La6Sn3O2 (I4/mmm) | MACE-MPA-0 (machine-learned potential) (remark: without LO-TO splitting) | maximum zone-center phonon frequency (no LO-TO splitting) 246 cm-1
Hf2SnSb3 (P-4m2) | r2SCAN (remark: without LO-TO splitting) | maximum zone-center phonon frequency (no LO-TO splitting) 197 cm-1
trigonal Sc2Mg2S2Se3 (P-3m1, no. 164), lattice parameters set to Mg2Ga2S2Se3 values | PET-OMat-S+D3(BJ) (machine-learned potential) (remark: without LO-TO splitting) | maximum zone-center phonon frequency (no LO-TO splitting) 497 cm-1
monoclinic ordered CaCd1.5Zn0.5O3 (C2, no. 5) | r2SCAN (remark: without LO-TO splitting) | maximum zone-center phonon frequency (no LO-TO splitting) 599 cm-1
trigonal PtRbO6Cl (P312, no. 149), uniaxially strained by +1% along [0001] | PBEsol (remark: without LO-TO splitting) | maximum zone-center phonon frequency (no LO-TO splitting) 727 cm-1
monoclinic NbLuS4 (P2/c, no. 13) | PBEsol (remark: without LO-TO splitting) | maximum zone-center phonon frequency (no LO-TO splitting) 428 cm-1
hexagonal CoTiGe (P6_3/mmc, no. 194), lattice parameters set to MnCoGe values | r2SCAN (remark: without LO-TO splitting) | maximum zone-center phonon frequency (no LO-TO splitting) 330 cm-1
cubic Al2CuRu (Fm-3m, no. 225) | PBEsol (remark: without LO-TO splitting) | maximum zone-center phonon frequency (no LO-TO splitting) 326 cm-1
tetragonal SnIn (P4/mmm, no. 123), uniaxially strained by +1% along [100] | SevenNet-0 (machine-learned potential) (remark: without LO-TO splitting) | maximum zone-center phonon frequency (no LO-TO splitting) 48 cm-1
rhombohedral BiTlTe2 (R3m, no. 160) | vdW-DF3-opt1 (remark: without LO-TO splitting) | maximum zone-center phonon frequency (no LO-TO splitting) 117 cm-1
hexagonal CrN (P6_3mc, no. 186) | PBEsol (remark: without LO-TO splitting) | maximum zone-center phonon frequency (no LO-TO splitting) 716 cm-1 [expt.: CrN (Fm-3m): highest zone-centre phonon 403 cm⁻¹ (film, 300 K, far-infrared ellipsometry)]
tetragonal Fe2B (I4/mcm, no. 140) | PBEsol (remark: without LO-TO splitting) | maximum zone-center phonon frequency (no LO-TO splitting) 584 cm-1